Calculated properties

| crystal | symmetry | system | functional | result | measured |
|---|---|---|---|---|---|
| zircon-type lutetium vanadate | #141 | - | optB86b-vdW | volume 13 Å³/atom | volume = 12.80 Å³/atom (298 K, diffraction) |
| rock-salt calcium monoselenide | #225 | - | rVV10 | bulk modulus 50 GPa | bulk modulus = 51 GPa |
| nine-layer rhombohedral barium ruthenium trioxide | - | - | rVV10 | lattice constant a 5.798 Å; lattice constant c 21.960 Å | a = 5.75, c = 21.6 Å (9R, ceramic) |
| marcasite iron ditelluride | - | on the r2SCAN structure | DD-RSH-CAM with spin-orbit coupling | calculated band gap 0.8 eV | band gap = 0.35 eV (electrical transport) |
| hexagonal CsTi3Bi5 | #191 | - | revTPSS | lattice constant a 5.770 Å; lattice constant c 9.493 Å | - |
| orthorhombic Li2GeO3 (lithium metagermanate) | #36 | - | r²SCAN0 | volume 10 Å³/atom | volume = 10.66 Å³/atom (diffraction) |
| LiF | Fm-3m | - | rVV10 | formation energy -3.1 eV/atom | formation enthalpy = -616 kJ/mol, or -3.192 eV/atom (298 K) |
| ZrO2 | P42/nmc | - | r²SCAN+rVV10 | lattice constant a 3.594 Å; lattice constant c 5.202 Å | a = 5.11 Å (tetragonal, face-centred fluorite-type cell) |
| LiNbO3-type lithium metatantalate | - | on the r2SCAN structure | HLE17 | calculated least direct gap 3.88 eV | smallest direct gap = 4.9 eV (298 K) |
| orthorhombic Cr3B4 | #71 | - | BEEF-vdW | lattice constant a 2.941 Å; lattice constant b 2.922 Å; lattice constant c 13.031 Å | a = 2.949, b = 2.992 Å (powder, X-ray diffraction, on the paper's own axes) |
| NaYTe4O10 | P42/nbc | - | r²SCAN0 | calculated band gap 5.7 eV | - |
| GdPt | Pnma | - | DFT (PBEsol) | lattice constant a 7.012 Å; lattice constant b 4.492 Å; lattice constant c 5.549 Å | a = 7.088, b = 4.499, c = 5.591 Å (polycrystal, diffraction, on the paper's own axes) |